DFT results

| Compound | Space group | Case | lab value | Method | Remark | Result |
|---|---|---|---|---|---|---|
| FeRu3Si5W | P4mm, #99 | - | - | MACE-MPA-0 (machine-learned potential) | - | bulk modulus 287 GPa |
| SeTi | P-6m2, #187 | - | - | HSE12s | - | density of states within about 0.2 eV of the Fermi level 0.121 states/eV per atom |
| CaCu3O4 | Cmmm | -0.5% uniaxial strain along [010] | - | WC | - | net magnetic moment 0.00 μB/atom |
| cubic CaTiO3 | Pm-3m | - | CaTiO3 (perovskite, Pnma): formation enthalpy -397 kcal/mol (298 K) | PBEsol | - | formation energy -3.22 eV/atom |
| FeSi3Zr2 | P63/mmc, #194 | - | - | MACE-MPA-0 (machine-learned potential) | - | bulk modulus 166 GPa |
| As6Cu6Hf2Zr | P-31m, #162 | - | - | HSE06 | - | calculated band gap 0.00 eV |
| CoNi2PtSi4 | Pm, #6 | [100] axis strained uniaxially by -1% | - | GFN1-xTB (tight binding) | doubtful: it relaxed to a cell whose proportions differ from the given one's by over 8% | energy relative to the unstrained cell 0.518 meV/atom; uniaxial stress, positive in tension -1.203 GPa |
| C18H4I4N4S4 | P-1 | - | - | r²SCAN+rVV10 | - | volume 15.7 Å³/atom |
| Li4RuO4 | I4/m | - | - | HSE06 | - | volume 10.1 Å³/atom |
| Mo4SSnTe9 | Cm, #8 | - | - | r²SCAN+rVV10 | - | formation energy -0.27 eV/atom |
| CdCl6Sn | R-3, #148 | - | - | PBEsol | - | volume 24.5 Å³/atom |
| HfO3Sr | Cmcm, #63 | [100] axis strained uniaxially by -2% | - | PBEsol | - | volume 20.4 Å³/atom |
| Ag8Fe | I4/mmm, #139 | - | - | r2SCAN | not the ground state | formation energy 0.14 eV/atom |
| Hg2STe3Zn2 | Pmmm, #47 | - | - | MACE-MPA-0 (machine-learned potential) | - | shear modulus (Hill average) 15.71 GPa; Young's modulus (Hill average) 42.09 GPa; Poisson's ratio (Hill average) 0.340; longitudinal speed of sound in a polycrystal 2.917 km/s; transverse speed of sound in a polycrystal 1.437 km/s; elastic Debye temperature 162.5 K |
| ZrNiAuSi2 | I-4m2 | - | - | HSE06 | - | density of states within about 0.2 eV of the Fermi level 0.251 states/eV per atom; shear modulus (Hill average) 65.97 GPa; Young's modulus (Hill average) 175.2 GPa; elastic constant C11 222.3 GPa; elastic constant C12 128.7 GPa; elastic constant C13 140.3 GPa |
| PrRhNiGeSb | P4/nmm | - | - | PET-OMat-S (machine-learned potential) | - | lowest optical phonon at the zone centre (negative if imaginary) 75.87 cm⁻¹ |
| SrMg6Al2 | P4/mmm | - | - | vdW-DF-cx | - | formation energy -0.10 eV/atom |
| ordered VSe1.5Te0.5 | P-6m2, #187 | - | - | PBEsol+SOC | - | net magnetic moment 0.30 μB/atom |
| CrCu5 | C2/m, #12 | - | - | SevenNet-0 (machine-learned potential) | - | elastic Debye temperature 302.9 K |
| L12 CrPt3 | Pm-3m, #221 | - | volume 14.52 Å³/atom (diffraction) | rSCAN | - | volume 14.8 Å³/atom |
| Br2I4K2Nb | I4/mmm, #139 | - | - | rVV10 | doubtful: it includes the strain energy of another functional's geometry | formation energy -1.32 eV/atom |
| La2Pt3In3 | Amm2 | - | - | PBEsol | - | density of states within about 0.2 eV of the Fermi level 0.479 states/eV per atom |
| CoHf5 | Cmmm, #65 | - | - | PET-OMat-S (machine-learned potential) | - | lowest optical phonon at the zone centre (negative if imaginary) -61.19 cm⁻¹ |
| C7F9N | Fdd2, #43 | - | - | HSE06+D3(BJ) | - | calculated smallest direct gap 5.802 eV |
| LiTe2V | P63/mmc, #194 | constrained to the LiNbTe2 lattice | - | PBEsol | - | calculated smallest direct gap 0.475 eV |
| AlN4ScY2 | Cmmm, #65 | - | - | PBEsol | - | volume 12.4 Å³/atom |
| C4H16Cl6N2Pt | Immm, #71 | [100] axis strained uniaxially by -2.4% | - | r²SCAN+D3(BJ) | doubtful | mean electron effective mass 1.58 m_e |
| γ-NOTa | - | applied [100]–[010] shear of +2.25% | - | PBEsol | doubtful | hole mass (harmonic mean over directions) 1.057 m_e |
| Al4Cu5Pt | P3m1, #156 | (0001) plane strained biaxially by -3.6% | - | HSE06 | doubtful | density of states within about 0.2 eV of the Fermi level 0.308 states/eV per atom |
| AgBC4N4 | P-43m, #215 | (001) plane strained biaxially by +1.6% | - | PBEsol | - | volume 18.4 Å³/atom |
| CSi5 | C222, #21 | (010) plane strained biaxially by +3% | - | Tersoff (force field) | - | energy relative to the unstrained cell 17.92 meV/atom; mean in-plane stress, positive in tension 5.844 GPa |
| MgNi2O5 | Cmcm, #63 | spin-unpolarized | - | r2SCAN | - | lattice constant a 3.630 Å; lattice constant b 10.62 Å; lattice constant c 10.36 Å; density 3.689 g/cm³; mean distance to the nearest neighbour 1.750 Å |